At the optB88-vdW level, Hg₄S₃Se in I4/mmm shows a DOS near EF (about ±0.2 eV) of 0.517 states/eV per atom, a G_VRH of 19.77 GPa, an isotropic Young's modulus in the Voigt–Reuss–Hill (VRH) scheme of 53.85 GPa, an elastic stiffness c11 of 89.19 GPa, an elastic stiffness c12 of 52.59 GPa and an elastic stiffness c13 of 51.67 GPa.
According to PET-OMat-S (machine-learned potential), AlVC₂ in P3m1 has a formation energy from the elements of 0.1 eV/atom.
According to r2SCAN+rVV10, FeK₂GeTe₄ in I4̄2m (+1% uniaxial strain along [001]) has a max. atomic spin moment ms of 3.509 Bohr magnetons, an energy relative to the unstrained structure of 0.584 meV atom⁻¹ and an applied uniaxial stress (σ > 0 for tension) of 0.596 GPa.
According to DFT (PBEsol), LaBaN in P4/nmm has a volume per atom of 30 Å3/atom.
At the optB88-vdW level, PtPdSe4 in P21/c (+3% biaxial strain in the (001) plane) shows an energy relative to the unstrained structure of 11.37 meV atom⁻¹ and a mean biaxial stress (tension positive) of 2.198 GPa.
According to r2SCAN meta-GGA, WRu2Li in Fm-3m has a calculated band gap Eg of 0.0 eV.
According to SevenNet-l3i5 (machine-learned potential), SnCuTi₂ in P4/mmm has a formation energy from the elements of -0.2 eV/atom.
According to r2SCAN meta-GGA, Hg5S2SeTe2 in R3m has a formation energy from the elements of -0.2 eV/atom.
According to HSE06 hybrid DFT, tetragonal germanium arsenide has a volume per atom of 20 Å3/atom.
According to r2SCAN meta-GGA, PtCaSe₆ in P1̄ (on the lattice of BaPtSe6) (remark: doubtful) has a relative permittivity εr (electronic contribution, averaged over directions) of 7.194 and a polarization-averaged long-wavelength refractive index of 2.682.
At the DFT-LDA level, AlZr₂Si₂ in Immm shows a DOS near EF (about ±0.2 eV) of 0.428 states/eV per atom.
According to MS2, SnW₃ in Pm3̄n has a DOS near EF (about ±0.2 eV) of 0.493 states/eV per atom.
At the r2SCAN meta-GGA level, CdAgZr₂ in P4/mmm (on the lattice of Zr2AgZn) shows a mean Fermi speed of 3.721 10⁵ m/s.
At the PBEsol0 level, chalcopyrite magnesium silicon nitride in I4̄2d (+3% uniaxial strain along [110]) shows a calculated band gap Eg of 5.5 eV. Experiment gives unstrained MgSiN2 (wurtzite-type superstructure, orthorhombic, Pna21) a band gap of 5.6 eV (powder, X-ray absorption and emission spectroscopy).
According to DFT (PBEsol), LuAc₃O₆ in Cm has a G_VRH of 35.81 GPa, an isotropic Young's modulus in the Voigt–Reuss–Hill (VRH) scheme of 94.70 GPa, a highest zone-center phonon frequency of the computed cell of 533.5 cm⁻¹, a formation energy referenced to the P3̄m1 phases of Ac₂O₃ and Lu₂O₃ of 49.70 meV atom⁻¹, a ν_VRH of 0.322 and a polycrystalline longitudinal elastic wave velocity vl of 3.809 km/s.
According to r2SCAN meta-GGA, Sr₄GeTeI₂ in P2/m has a volume per atom of 39 Å3/atom.